Computed values

PrIrSb in Pnma
functional: r²SCAN
ρ: 11.03 g cm⁻³
signed distance to the hull of all other phases (positive above): 15 meV/atom
N(EF): 0.48 per eV per atom

LiTi₃N₂ in P6₃/mmc
functional: r²SCAN
heat of formation: -1.23 eV/atom

AlF₃ in R3̄c, temperature: 300
functional: Boltzmann equation in PET-MAD, on a structure that the potential relaxed and DFT didn't
orientationally averaged κph at T = 300 K from the BTE with MLIP force constants: 19.59 W/(m K)
lattice thermal conductivity along the most conductive direction at 300 K from the Boltzmann transport equation with a machine-learned potential: 24.36 W/(m K)
Boltzmann-transport lattice thermal conductivity κl along the poorest-conducting direction at 300 K from a machine-learned force field: 17.20 W/(m K)
κL,max/κL,min at 300 K (MLIP, BTE): 1.42
mean phonon thermal conductivity κph at 300 K for isotopically pure material (Boltzmann transport, machine-learned force field): 19.59 W/(m K)
average phonon linewidth-to-frequency ratio at 300 K from the Boltzmann transport equation with a machine-learned interatomic potential: 1.10 %
measured: AlF3 (phase not stated): thermal conductivity 0.31 W/(m K) (cross-plane, 0.194-0.544 um film on sapphire)

Mg₂AlCr₃S₈ in R3̄m, temperature: 300
functional: Boltzmann equation in PET-OMat, on a structure that the potential relaxed and DFT didn't
average phonon linewidth-to-frequency ratio at 300 K from the Boltzmann transport equation with a machine-learned interatomic potential: 0.77 %
fractional contribution of the wave-like channel to κph at T = 300 K from the BTE using a machine-learning potential (MLP): 3.00 %
4ph share of the total scattering rate of heat-carrying phonons at 300 K (phonon BTE with an ML potential): 4.9 %
MFP below which phonons contribute 50% of κ_lat at 300 K (ML potential, BTE): 102.8 nm

BaInSn in P3m1, spin-orbit: if heavy
functional: the bands' velocities (r2SCAN, with PBEsol's spin-orbit correction)
plasma frequency ωp (r²SCAN, with any spin-orbit correction): 3.15 eV

CoNi₂Sn₄ in C2/m
functional: r²SCAN
theoretical band gap: 0.00 eV

SrMg₄Pd (012) surface in Pmma
functional: r²SCAN
surface energy σ: 0.77 J/m²

Sr₆Sb₃O in Cmc2₁
functional: r2SCAN+rVV10
ρ: 4.01 g cm⁻³
signed distance to the hull of all other phases (positive above): 148 meV/atom
atomization energy per atom: 3.76 eV/atom
N(EF): 0.29 per eV per atom

Sr₄SnN₄ in P1̄
functional: r2SCAN's bands fitted to HSE06's (with spin-orbit coupling)
HSE06+SOC band gap of the bands used: 1.65 eV

Rh₃In₂S₂ shandite
functional: isotropic Eliashberg theory in r2SCAN
r2SCAN superconducting transition temperature from isotropic Eliashberg theory including any spin-orbit correction: 0.5 K

Ca5Ga6O14 in Cmc21
functional: r²SCAN
heat of formation: -2.59 eV/atom

BaGa₂O₄ in P6₃
functional: r²SCAN
G-modulus: 36 GPa
E-modulus: 94 GPa

La₂GeAs in Cmcm
functional: r²SCAN
electrical resistivity due to phonon scattering at 300 K along the least resistive direction: 62.15 μΩ·cm

Sc₅S₇ in C2/m
functional: r2SCAN+rVV10
heat of formation: -2.19 eV/atom

LiBO2 in I-42d
functional: Boltzmann equation in r2SCAN
relative coherence contribution to the lattice thermal conductivity at 300 K (BTE, r2SCAN): 1.34 %
highest-to-lowest directional ratio of lattice thermal conductivity κl at 300 K obtained by solving the BTE with r2SCAN force constants: 1.09
smallest principal value of the lattice thermal conductivity tensor at 300 K from the Boltzmann transport equation with r²SCAN: 34.55 W/(m K)
mean phonon Γ/ω at 300 K (r2SCAN BTE): 0.78 %
r2SCAN direction-averaged lattice thermal conductivity κL at 300 K: 35.58 W/(m K)

Fe₃Ni₂ in P4/mmm
functional: r2SCAN+DMFT at 600 K with a fixed double counting
relative resistivity variation (assumed scattering rate 1/τ → 0.1/τ): 8 %
paramagnetic PF (DMFT, 600 K): 0.2 μW/(cm K²)
paramagnetic-state electron thermal conductivity at 600 K from dynamical mean-field theory: 18.8 W/(m K)

ZnAlSbTe in P3m1, (01-18) surface
functional: r²SCAN
remark: may be polar
surface energy σ: 0.51 J/m²

BaIn₂Ge₂ (101̄1) surface in P3̄m1
functional: GGA-PBEsol
surface energy σ: 0.45 J/m²

cubic CdTe in F4̄3m, temperature: 300
functional: GGA-PBEsol
κL along the c axis at 300 K from the phonon BTE with PBEsol: 5.93 W/(m K)
measured: thermal conductivity 7.5 W/(m K) (300 K)

MgCd₂Te₃ in Cc
functional: strained cells' levels (r2SCAN, without spin-orbit coupling)
valence-band deformation potential: 1.6 eV

TiNb₄Mo₃ (110) surface in P4/mmm
functional: r²SCAN
E_vac − EF: 4.55 eV

Co₉Ge₄B₂ in I4̄2m
functional: r2SCAN, with independent particles
thin-film extinction coefficient (k) at λ = 248 nm: 2.06
real part of the film's complex refractive index at 248 nm: 2.72

Ca3RhC4 in C2/m, wavelength: 1240, thickness: 10
functional: r²SCAN
lowest plasma energy ħω_p over all polarisations: 2.27 eV
intermediate principal plasma energy normalized to the largest: 0.98
reflectance R at λ = 1240 nm: 38 %
−Re(ε)/Im(ε) at a wavelength of 1240 nm: 0.31
CIE L*: 60
a* (CIE 1976 L*a*b*): -3

Pd₃PtIn₄ in Im3̄m
functional: r²SCAN
remark: with spin-orbit coupling
signed distance to the hull of all other phases (positive above): 53 meV/atom

Mg2CdTe3 in Cc
functional: G₀W₀@r2SCAN
theoretical Eg (G0W0, target gap for shifting the spectrum): 3.26 eV
bandgap calculated with G0W0: 3.26 eV

Ag₂Ga₂TeSe₃ in C2
functional: MPB, on r2SCAN with the gap of HSE06
lower wavelength bound of a waveguide's anomalous-dispersion regime: 1126 nm

Al(IO3)3 in P63
functional: r²SCAN
hydrostatic charge constant (dh): 32.13 pC/N
highest piezoelectric charge constant in shear: 35.0 pC/N
max. thickness-shear k²: 31.5 %

K2P2S6 in Immm
functional: HSE
theoretical Eg (direct): 2.65 eV

Sb₃SiSe₆ (010) surface in R3
functional: r²SCAN
remark: perhaps lowered by a distortion
surface energy σ: 0.13 J/m²

NbMo₆ (202̄5) surface in R3̄m
functional: r²SCAN
surface energy σ: 3.21 J/m²

Na₃MoO₃F₃ in R3
functional: r²SCAN
heat of formation: -2.64 eV/atom

ZrNbFe₄ in F4̄3m
functional: r²SCAN
mean atomic volume: 14.3 Å³/atom